Computed values

Fe(001) surface in Fm-3m, cubic, slab thickness = 11.9 Å by DFT-PBEsol (remark: doubtful) -> average nearest-neighbor distance 2.358 angstrom, separation of the film's two opposite outermost atomic planes 10.06 angstrom, shortest interatomic contact 2.332 angstrom
villiaumite (NaF), neutral Li interstitial defect, 32-atom host supercell by PW91 -> calculated largest E$_g$ near the Fermi energy 6.000 eV, calculated energy separation between the highest filled and lowest empty states 0.000 eV [experiment: undoped NaF (Fm-3m): band gap = 11.5 eV]
PbSi$_3$C$_4$ in Pmm2, orthorhombic by DFT-HSE06 -> calculated largest E$_g$ near the Fermi energy 1.572 eV, calculated energy separation between the highest filled and lowest empty states 1.572 eV
AlBN2 in Cm, under -0.5% of biaxial strain in the (001) plane (on the ordered crystal's own axes) by RPBE -> calculated largest E$_g$ near the Fermi energy 2.199 eV, calculated energy separation between the highest filled and lowest empty states 2.199 eV
cubic SrTiO3 in Pm-3m, In substituting for Ti, 25% In by mBJ -> largest local spin magnetic moment μ$_{spin}$ 0.132 μ_B
skippenite (Bi2Se2Te) in R-3m, I substituting for Te, 1 in 7 by PBE+D3(BJ) -> unit-cell parameter a 4.254 angstrom, c 29.16 angstrom, mean dopant-site bond length (CN = 6) 3.362 angstrom, change in average atomic volume 1.075 %
WNbO$_4$ in Cmmm, orthorhombic, neutral W-site vacancy, 24-atom host supercell by DFT (LDA) -> average DOS within approximately ±0.4 eV of the Fermi level 0.325 states/eV per atom
Sn$_{14}$GeC in F-43m, cubic by PBE+D3(BJ) -> atomic volume 32.2 Å³ per atom
Al$_2$Ga$_4$Sb$_3$N$_3$ in Pm, monoclinic by PET-MAD-S 1.6 (machine-learned potential) -> atomic volume 19.1 Å³ per atom
Mg$_4$PBr$_5$(10-10) surface in P-62m, hexagonal, slab thickness = 6.8 Å by PBE0@PBE -> calculated band-gap energy 4.17 eV
Ti$_2$HfN$_3$ in P-3m1, trigonal, Cl-on-N substitution (next to 6 Ti), site fraction 1/12 by DFT (LDA) (remark: doubtful: it includes the strain energy of another functional's geometry) -> substitutional energy 3.90 eV
InGaNAs in R3m by DFT-PBE (remark: doubtful) -> average DOS within approximately ±0.4 eV of the Fermi level 0.090 states/eV per atom